rev-vdW-DF2 predicts that Tl2Hg3S4 in C2/c has a volume of 26.3 Å^3/atom. When it is measured, the volume is 25.07 Å³/atom (293 K, diffraction).